Task: estimate the DFT-PBEsol result for monoclinic ordered Ga0.25Al0.75P (Cm).
Answer: lowest q = 0 optical phonon frequency ν_opt (minus sign if imaginary) 90.75 cm⁻¹, ⟨ε∞⟩ 8.867 and zero-frequency electronic refractive index (directional average) 2.978

Q: What does DFT-PBE give for VPt3 (Pm-3m) (-0.5% biaxial strain in the (111) plane)?
A: The volume per atom is 14.9 Å³/atom.
As measured, unstrained VPt3 (Pm-3m) has a volume of 14.59 Å³/atom (diffraction).

Q: What does MACE-MPA-0 (machine-learned potential) give for tetragonal CdGeBi2 (I-42d)?
A: The volume per atom is 35.7 Å³/atom.

Task: estimate the EAM (force field) result for MoCoNi (P3m1) (remark: without LO-TO splitting).
Answer: highest phonon wavenumber at q = 0 (without LO–TO splitting) 244 cm⁻¹

Task: estimate the DFT-PBE result for AgLiTa2O6 (Cmmm) (on the lattice of NaLiTa2O6).
Answer: directionally averaged hole effective mass (harmonic mean) 0.878 m_0

Q: What does SCAN give for alpha-MnTe (P6_3/mmc)?
A: The magnetization M is 0.00 μB/atom.

Task: estimate the DFT (LDA) result for orthorhombic MoFeB (Fmmm) (ε_biax = +3% in the (001) plane).
Answer: magnetization M 0.00 μB/atom

Q: What does vdW-DF-cx give for monoclinic Hf5SnN6 (C2/m) (ε_biax = +2.4% in the (010) plane)?
A: The density of states N(E) averaged over approximately EF ± 0.4 eV is 0.283 states/eV per atom.

Task: estimate the revTPSS result for Sn2Si5Ge (P3m1) (-1% uniaxial strain along [11-20]).
Answer: density of states N(E) averaged over approximately EF ± 0.2 eV 0.072 states/eV per atom

Task: estimate the r²SCAN+rVV10 result for AlBN2 (P3m1).
Answer: volume per atom 8.2 Å³/atom

Q: What does rev-vdW-DF2 give for GaB7N4As4 (Pmm2) (on the lattice of GaB7N4P4)?
A: The mean NN distance is 1.590 Å and the average distance from the As site to its 3 nearest neighbors is 1.866 Å.

Q: What does DFT-PBE give for monoclinic Y2Al3BN6 (Cm) (at a pressure of 6 GPa)?
A: The volume per atom is 11.9 Å³/atom.

Q: What does DFT-PBE give for TiCrN2 (P3m1) (+1.5% uniaxial strain along [0001])?
A: The density of states N(E) averaged over approximately EF ± 0.2 eV is 0.669 states/eV per atom, the Fermi-surface average of vF is 3.300 10⁵ m/s, the spin polarisation in the vicinity of the Fermi level is -17.94 %, the maximum spin magnetic moment on a single atom is 2.115 μ_B, the total energy per atom referenced to zero strain is 0.839 meV per atom and the applied uniaxial stress (σ > 0 for tension) is 1.541 GPa.

Q: What does DFT-PBE give for 39R-SiC (R3m)?
A: The computed energy gap is 1.86 eV.
Measurements on SiC (α (hexagonal), P63mc) find a band gap of 3.1 eV.

Q: What does DFT-PBEsol give for rhombohedral InAlO3 (R3c)?
A: The volume per atom is 10.3 Å³/atom.

Task: estimate the PBE+U result for orthorhombic SrCr3O7 (Pmmn).
Answer: formation enthalpy -2.15 eV per atom

Q: What does PET-OMat-S+D3(BJ) (machine-learned potential) give for CdI2-type SnSe2 (uniaxially strained by +0.75% along [11-20])?
A: The volume per atom is 25.7 Å³/atom.
In the lab, unstrained SnSe2 (P-3m1) shows a volume of 25.73 Å³/atom (diffraction).

Q: What does PET-MAD-S 1.6 (machine-learned potential) give for trigonal K2Ge2PSb (P3m1)?
A: The volume per atom is 28.6 Å³/atom.

Task: estimate the PBE0@PBE result for α-CdSO4 (Pmn21).
Answer: computed lowest direct band-gap energy E_dir 6.286 eV

Q: What does GLLB-SC give for orthorhombic Ba2ZrTiO6 (Pmm2) (ε_biax = -2.25% in the (001) plane) (remark: doubtful)?
A: The directionally averaged hole effective mass (harmonic mean) is 1.795 m_0.

Task: estimate the DFT-PBE result for rhombohedral CdInAlO4 (R3m) (at a pressure of 15 GPa).
Answer: ΔV/V0 -8.178 %

Q: What does DFT-PBE give for an atomically thin sheet of SnSe (remark: without LO-TO splitting)?
A: The highest phonon wavenumber at q = 0 (without LO–TO splitting) is 223 cm⁻¹.

Q: What does DFT-PBE give for cubic Ge2Si (Fm-3m) (same cell size and shape as Ni2Si)?
A: The mean NN distance is 2.303 Å and the average distance from the Ge site to its 4 nearest neighbors is 2.303 Å.

Q: What does SevenNet-l3i5 (machine-learned potential) give for tetragonal NaCrN2 (I-42d) (ε_biax = +1.6% in the (001) plane)?
A: The total energy per atom referenced to zero strain is 1.579 meV per atom and the avg. in-plane stress (+ = tension) is 1.147 GPa.